{"formula": "Fe3 O10 Sr4", "sg": "I4/mmm", "xc": "r2SCAN+U", "remark": "the magnetic order is undecided", "largest atomic moment [μB]": 3.56, "magnetisation [T]": 0.68, "size of the spin polarisation at Fermi level [%]": 100, "lead of parallel spins over the best other order [meV per magnetic atom]": 1}
{"formula": "Fe1 Mo4 O15 Sr5", "sg": "C2/m", "xc": "r2SCAN meta-GGA", "remark": "the magnetic order is undecided", "largest atomic moment [μB]": 3.73, "magnetisation [T]": 0.00, "size of the spin polarisation at Fermi level [%]": 0.00, "lead of parallel spins over the best other order [meV per magnetic atom]": -32}
{"formula": "Cr1 Ge3 Ti4", "sg": "I4/mcm", "xc": "r2SCAN meta-GGA", "largest atomic moment [μB]": 2.55, "magnetisation [T]": 0.00, "size of the spin polarisation at Fermi level [%]": 0.00, "lead of parallel spins over the best other order [meV per magnetic atom]": -250}
{"formula": "Cu2WO5", "sg": "C2/m", "xc": "HSE06 hybrid DFT", "largest atomic moment [μB]": 0.75, "magnetisation [T]": 0.00, "lead of parallel spins over the best other order [meV per magnetic atom]": -4}
{"formula": "Bi2 Co1 Ho6", "sg": "P-62m", "xc": "r2SCAN meta-GGA", "remark": "4f moments left out", "largest atomic moment [μB]": 1.19, "magnetisation [T]": 0.15, "size of the spin polarisation at Fermi level [%]": 28, "lead of parallel spins over the best other order [meV per magnetic atom]": 69}
{"formula": "Cu1 O6 Sr2 Te1", "sg": "I4/mmm", "lab value": "Cu1 O6 Sr2 Te1 (tetragonal double perovskite, I4/m): ordered moment 0.69 μB (powder, for Cu, 1.5 K, neutron diffraction)", "xc": "HSE06 hybrid DFT", "largest atomic moment [μB]": 0.78, "magnetisation [T]": 0.00, "lead of parallel spins over the best other order [meV per magnetic atom]": -18}
{"formula": "La1 O3", "sg": "Cmcm", "xc": "r2SCAN+rVV10", "largest atomic moment [μB]": 0.33, "magnetisation [T]": 0.00, "lead of parallel spins over the best other order [meV per magnetic atom]": -1}
{"formula": "MnFeAl2", "sg": "P4/mmm", "lab value": "MnFeAl2 (alloy, Pm-3m): saturation moment per atom 0.44 μB (2 K, SQUID)", "xc": "r2SCAN meta-GGA", "largest atomic moment [μB]": 3.16, "magnetisation [T]": 0.00, "size of the spin polarisation at Fermi level [%]": 0.00, "lead of parallel spins over the best other order [meV per magnetic atom]": -84}
{"formula": "Rh2FeSn", "sg": "I4/mmm", "lab value": "saturation moment per atom 0.925 μB", "xc": "r2SCAN meta-GGA", "largest atomic moment [μB]": 3.38, "magnetisation [T]": 0.81, "size of the spin polarisation at Fermi level [%]": 8}
{"formula": "Ba1 Mn2 O11 Ru4", "sg": "P6_3mc", "xc": "r2SCAN meta-GGA", "largest atomic moment [μB]": 3.49, "magnetisation [T]": 0.11, "lead of parallel spins over the best other order [meV per magnetic atom]": -57}
{"formula": "Co5 Ga2 Mn1", "sg": "I4/mmm", "xc": "r2SCAN meta-GGA", "largest atomic moment [μB]": 3.26, "magnetisation [T]": 1.31, "size of the spin polarisation at Fermi level [%]": 41, "lead of parallel spins over the best other order [meV per magnetic atom]": 5}
{"formula": "Al2 O15 Ti7", "sg": "C2/m", "xc": "r2SCAN meta-GGA", "remark": "the magnetic order is undecided", "largest atomic moment [μB]": 0.40, "magnetisation [T]": 0.15, "size of the spin polarisation at Fermi level [%]": 89, "lead of parallel spins over the best other order [meV per magnetic atom]": 2}
{"formula": "Ir5 Mn3", "sg": "Cmmm", "xc": "r2SCAN meta-GGA", "largest atomic moment [μB]": 3.51, "magnetisation [T]": 0.22, "size of the spin polarisation at Fermi level [%]": 49, "lead of parallel spins over the best other order [meV per magnetic atom]": -200}
{"formula": "lammerite-beta (Cu3(AsO4)2)", "sg": "P2_1/c", "xc": "r2SCAN+U", "largest atomic moment [μB]": 0.74, "magnetisation [T]": 0.00, "lead of parallel spins over the best other order [meV per magnetic atom]": -9}
{"formula": "Ni9 O10 Zn1", "sg": "P-1", "xc": "r2SCAN+U", "largest atomic moment [μB]": 1.67, "magnetisation [T]": 0.13, "lead of parallel spins over the best other order [meV per magnetic atom]": -96}
{"formula": "Co3 O8 Rb8", "sg": "C2/m", "xc": "r2SCAN meta-GGA", "remark": "the magnetic order is undecided", "largest atomic moment [μB]": 2.57, "magnetisation [T]": 0.00, "lead of parallel spins over the best other order [meV per magnetic atom]": 0.0}
{"formula": "6H-perovskite Ba3CaRu2O9", "xc": "r2SCAN meta-GGA", "largest atomic moment [μB]": 1.41, "magnetisation [T]": 0.00, "lead of parallel spins over the best other order [meV per magnetic atom]": -80}
{"formula": "Fe4 Ge7 Hf4", "sg": "I4/mmm", "xc": "r2SCAN meta-GGA", "largest atomic moment [μB]": 2.24, "magnetisation [T]": 0.00, "size of the spin polarisation at Fermi level [%]": 0.00, "lead of parallel spins over the best other order [meV per magnetic atom]": -53}
{"formula": "inverse spinel CoFe2O4", "sg": "Imma", "lab value": "CoFe2O4 (Fd-3m): saturation magnetisation 0.503 T (298 K)", "xc": "r2SCAN+U", "largest atomic moment [μB]": 3.96, "magnetisation [T]": 0.47, "lead of parallel spins over the best other order [meV per magnetic atom]": -206}
{"formula": "Co3 Fe2 Mn1", "sg": "P4/mmm", "xc": "OFR2", "largest atomic moment [μB]": 3.15, "magnetisation [T]": 2.39, "size of the spin polarisation at Fermi level [%]": 46, "lead of parallel spins over the best other order [meV per magnetic atom]": 151}
{"formula": "N2 Pb1 Th2", "sg": "I4/mmm", "xc": "r2SCAN meta-GGA", "remark": "the magnetic order is undecided", "largest atomic moment [μB]": 0.21, "magnetisation [T]": 0.00, "size of the spin polarisation at Fermi level [%]": 0.00, "lead of parallel spins over the best other order [meV per magnetic atom]": -2}
{"formula": "Ge2 Mn1 Rh4", "sg": "R-3m", "xc": "r2SCAN meta-GGA", "largest atomic moment [μB]": 3.75, "magnetisation [T]": 0.00, "size of the spin polarisation at Fermi level [%]": 0.00, "lead of parallel spins over the best other order [meV per magnetic atom]": -36}
{"formula": "MnFeB2", "sg": "Pmc21", "lab value": "MnFeB2 (alloy, Pnma): saturation moment per atom 0.6816 μB (magnetometry)", "xc": "r2SCAN meta-GGA", "largest atomic moment [μB]": 2.45, "magnetisation [T]": 1.53, "size of the spin polarisation at Fermi level [%]": 11, "lead of parallel spins over the best other order [meV per magnetic atom]": 56}
{"formula": "RbO2", "sg": "Immm", "xc": "r2SCAN meta-GGA", "remark": "the magnetic order is undecided", "largest atomic moment [μB]": 0.32, "magnetisation [T]": 0.20}
{"formula": "FeCo3Al2", "sg": "P-3m1", "xc": "r2SCAN meta-GGA", "largest atomic moment [μB]": 2.90, "magnetisation [T]": 0.88, "size of the spin polarisation at Fermi level [%]": 28, "lead of parallel spins over the best other order [meV per magnetic atom]": 59}
{"formula": "C1 Gd3 Tl1", "sg": "Pm-3m", "xc": "r2SCAN meta-GGA", "largest atomic moment [μB]": 7.01, "magnetisation [T]": 0.00, "size of the spin polarisation at Fermi level [%]": 0.00, "lead of parallel spins over the best other order [meV per magnetic atom]": -15}
{"formula": "C1 In2 V3", "sg": "P4_132", "xc": "r2SCAN meta-GGA", "remark": "the magnetic order is undecided", "largest atomic moment [μB]": 0.79, "magnetisation [T]": 0.01, "size of the spin polarisation at Fermi level [%]": 8, "lead of parallel spins over the best other order [meV per magnetic atom]": -2}
{"formula": "Ba3NiRuIrO9", "sg": "P-3m1", "xc": "r2SCAN meta-GGA", "largest atomic moment [μB]": 1.72, "magnetisation [T]": 0.06, "size of the spin polarisation at Fermi level [%]": 100, "lead of parallel spins over the best other order [meV per magnetic atom]": -12}
{"formula": "Cs2 O9 V4", "sg": "I-42d", "xc": "r2SCAN meta-GGA", "largest atomic moment [μB]": 0.65, "magnetisation [T]": 0.00, "lead of parallel spins over the best other order [meV per magnetic atom]": -11}
{"formula": "Fe3 Sn4", "sg": "C2/m", "xc": "r2SCAN meta-GGA", "largest atomic moment [μB]": 2.66, "magnetisation [T]": 0.00, "size of the spin polarisation at Fermi level [%]": 0.00, "lead of parallel spins over the best other order [meV per magnetic atom]": -19}
{"formula": "Heusler Co2MnSn", "lab value": "ordered moment 3.6 μB (L2_1, for Mn); Co2MnSn (Fm-3m): saturation magnetisation 0.993 T (298 K, effective magnetisation, includes small anisotropy contribution; 100 nm film, ferromagnetic resonance)", "xc": "r2SCAN meta-GGA", "largest atomic moment [μB]": 3.40, "magnetisation [T]": 1.15, "size of the spin polarisation at Fermi level [%]": 29, "lead of parallel spins over the best other order [meV per magnetic atom]": 103}
{"formula": "kagome Fe3Sn2", "sg": "R-3m", "lab value": "ordered moment 2.1 μB (single crystal, for Fe, 5 K, saturation magnetization per Fe), net moment 1.18 μB/atom (roughly, at 5 K)", "xc": "r2SCAN+rVV10", "largest atomic moment [μB]": 2.59, "magnetisation [T]": 1.04, "size of the spin polarisation at Fermi level [%]": 26, "lead of parallel spins over the best other order [meV per magnetic atom]": 11}